Calculated properties

crystal  space group  method  remark  calculated bandgap [eV]  experiment
Cs2PtH2  P63/mmc  HSEsol  -  2.96  -
AlOF  Pmmn  r2SCAN+rVV10  -  6.61  -
ZnBa₃ON₂  P4/mmm  HSE06  -  1.31  -
Pd₂Se₃S  P2₁  r2SCAN+rVV10  -  0.07  -
LiCo2H2  P-3m1  r2SCAN  -  0.00  -
CmF₄  Imma  r2SCAN  -  0.68  -
VOF  Cmmm  HSE06  -  1.26  -
Li₃P₇  R3m  HSE06  -  2.63  -
Zn2TeCl2  I-4m2  HSE06  -  2.54  -
In₃Rb₂  I4/mmm  r2SCAN  -  0.28  -
WOBr₃  P4₂/mnm  HSE06  -  1.02  -
InCdRh₂  Fm3̄m  r2SCAN  -  0.00  -
CuCa₆Ba  Cmcm  PBE  -  0.00  -
In₂TeCl₆  Fm3̄m  DD-RSH-CAM with spin-orbit coupling  -  3.72  -
GaCuGeTe₄  I4̄  HSE06  -  0.79  -
K₃FeO₄  C2/c  r2SCAN+U  -  2.94  -
Pb₂SrF₆  P6̄2m  HSE06  -  4.35  -
ZnFe₂P₂  P4̄m2  r2SCAN+rVV10  -  0.00  -
As₂Se₂S  P1  HSE06+D3  -  1.05  As2Se2S (amorphous): optical gap 1.62 eV (298 K, glass; edge at 15% transmission, 0.178 cm thick (absorption about 8 cm-1), optical transmission)
ZnS₂C₂N₂  I4̄  HSE06  -  5.31  -
ThCs₂Br₆  Fm3̄m  DD-r2SCANH with spin-orbit coupling  -  6.62  -
ZnLiRbCl₄  I4̄  r2SCANh  -  6.38  -
Tm₄Ra₃O₉  R3̄  HSE06  4f levels left out  4.72  -
BiCuYb  P6₃mc  HSE06  -  0.00  -
LuNaO₂  C2/c  HSE06  -  5.72  -
PdFeF₅  C2/c  r2SCAN  -  1.49  -
rhombohedral MoS₂  -  DD-r2SCANH with spin-orbit coupling  -  1.39  -
Cu₃KS₂  C2/m  HSE06  -  1.56  band gap 1.46 eV (powder, UV-vis absorption)
Li6CaHfO6  R3  HSE06  -  6.69  -
Ga₂K₂GeAs₄  Ibam  r2SCAN  -  0.91  -
Ga₂AsP  P3m1  an optimally tuned hybrid with spin-orbit coupling  -  1.62  Ga2AsP (alloy, F-43m): band gap 2.0 eV (300 K)
ThCu2Sn2  P21/m  r2SCAN  -  0.00  -